| Formula | Space group | Case | observed | Functional | Remark | Result |
|---|---|---|---|---|---|---|
| MnW | Cmmm | - | - | MACE-MPA-0 (machine-learned potential) | - | formation energy 0.10 eV per atom |
| Ga3NiY | Pnma | - | - | DFT-PBE | - | largest spin moment on one atom 0.000 μB |
| Ga2InP3 | R3 | - | - | revPBE | - | volume 23.5 Å³ per atom |
| V2MnCrO7 | C2 | - | - | PW91 | - | density of states within about 0.4 eV of the Fermi level 0.240 states/eV per atom; spin polarisation near the Fermi level 89.43 %; largest spin moment on one atom 4.063 μB |
| Pb3Sn2Si3 | P3m1 | - | - | MACE-MPA-0 (machine-learned potential) | - | lowest optical phonon at the zone centre (negative if imaginary) 25.75 cm⁻¹ |
| SnReS3Se | P3m1 | - | - | DFT-PBE | - | magnetic moment 0.15 μB per atom |
| 3R-WS2 | R3m | -4.5% biaxial strain in the (0001) plane, other dimensions held | - | DFT (LDA) | - | energy relative to the unstrained cell 77.36 meV/atom; mean in-plane stress, positive in tension -18.00 GPa |
| V5Ta2TiC4 | P3m1 | -4.5% biaxial strain in the (0001) plane, other dimensions held | - | MACE-MPA-0 (machine-learned potential) | - | energy relative to the unstrained cell 90.04 meV/atom; mean in-plane stress, positive in tension -29.98 GPa |
| SnAl2BaO6 | I-42m | - | - | WC | - | calculated smallest direct gap 0.855 eV |
| CuWO3 | Pm-3m | - | - | PET-OMat-S (machine-learned potential) | - | volume 12.3 Å³ per atom |
| hcp Y | P63/mmc | +0.75% uniaxial strain along [11-20] | - | DFT-PBEsol | without LO-TO splitting | highest zone-center phonon 152 cm⁻¹ |
| NiCoFe4 | Pm | - | - | PET-OMat-S (machine-learned potential) | - | formation energy 0.00 eV per atom |
| SnSrNa2S4 | I-42m | - | - | PBEsol+D3(BJ) | doubtful: it includes the strain energy of another functional's geometry | formation energy -1.28 eV per atom |
| cubic double perovskite ReCrSr2O6 | - | -3.6% biaxial strain in the (111) plane | - | DFT-PBEsol | doubtful | density of states within about 0.2 eV of the Fermi level 0.220 states/eV per atom; spin polarisation near the Fermi level -95.43 %; largest spin moment on one atom 2.110 μB; energy relative to the unstrained cell 32.91 meV/atom; mean in-plane stress, positive in tension -12.71 GPa |
| zinc-blende InP | F-43m | +1% uniaxial strain along [111] | - | PET-MAD-S 1.6+D3(BJ) (machine-learned potential) | - | lowest optical phonon at the zone centre (negative if imaginary) 293.4 cm⁻¹ |
| BaFCl | P4/nmm | -0.5% biaxial strain in the (100) plane | - | HSE06@PBE | - | calculated smallest direct gap 6.818 eV |
| Ge3As4 | P-43m | - | - | DFT-PBE | - | bulk modulus 47 GPa |
| Cu3Co | Pmmm | +3% biaxial strain in the (001) plane | - | RPBE | - | density of states within about 0.2 eV of the Fermi level 0.905 states/eV per atom; mean Fermi velocity 2.887 10⁵ m/s; spin polarisation near the Fermi level -65.24 %; largest spin moment on one atom 1.528 μB |
| w-BAs | - | - | BAs (zinc blende, F-43m): highest zone-centre phonon 698 cm⁻¹ (single crystal, 294 K, Raman spectroscopy) | GFN1-xTB (tight binding) | without LO-TO splitting | highest zone-center phonon 710 cm⁻¹ |
| Zr2HfSiO8 | Pm | - | - | DFT (r2SCAN) | - | calculated smallest direct gap 3.349 eV |
| MgZnCo2F10 | C2 | - | - | DFT-PBEsol | - | formation energy -2.19 eV per atom |
| TlAs | Pm-3m | - | - | DFT-PBEsol | - | volume 23.1 Å³ per atom |
| InZnAlO4 | R3m | - | - | DFT-PBEsol | - | density 5.751 g/cm³; mean distance to the nearest neighbour 1.946 Å; lattice constant a 3.254 Å; lattice constant c 25.62 Å; mean distance from the Al site to its 5 nearest neighbours 1.881 Å |
| Nb2ZrHfO8 | Pm | +1.5% uniaxial strain along [001] | - | DFT-PBEsol | - | calculated band gap 0.00 eV |
| CoFe3Li4O8 | R-3m | +1% uniaxial strain along [0001] | - | DFT (r2SCAN) | - | magnetic moment 0.94 μB per atom |
| thortveitite-type In2Ge2O7 | C2/m | -0.8% uniaxial strain along [100] | unstrained In2Ge2O7 (C2/m): band gap 4.43 eV | rev-vdW-DF2 | - | calculated band gap 1.78 eV |
| Pb3AsPO8 | R3m | - | - | PBE0@PBE | - | calculated smallest direct gap 5.282 eV |
| CrTiCN | Cm | - | - | PET-OMat-S (machine-learned potential) | - | formation energy -0.75 eV per atom |
| Pt3W | I4/mmm | - | - | EAM (force field) | - | volume 15.9 Å³ per atom |
| BiGa | P4/nmm | - | - | DFT-PBEsol | - | density of states within about 0.4 eV of the Fermi level 0.341 states/eV per atom; Drude plasma energy (mean over directions) 4.356 eV; Drude plasma energy (in the basal plane) 4.724 eV; Drude plasma energy (along c) 3.505 eV; resistivity times mean free path, ρλ (mean over directions) 24.09 10⁻¹⁶ Ω m²; resistivity times mean free path, ρλ (in the basal plane) 21.74 10⁻¹⁶ Ω m² |
| ordered Al2S1.5Se1.5 | P2/m | -1.5% uniaxial strain along [100] | - | PBE+D3(BJ) | - | lattice constant a 6.066 Å; lattice constant b 3.574 Å; lattice constant c 9.033 Å; density 3.741 g/cm³; mean distance to the nearest neighbour 2.386 Å; shortest distance from Se to its first shell of neighbours 2.430 Å |
| Ga5InP3As3 | Pm | -4.5% uniaxial strain along [100] | - | DFT-PBEsol | - | lattice constant a 6.575 Å; lattice constant b 4.041 Å; lattice constant c 9.806 Å; density 4.980 g/cm³; mean distance to the nearest neighbour 2.369 Å; shortest distance from Ga to its first shell of neighbours 2.302 Å |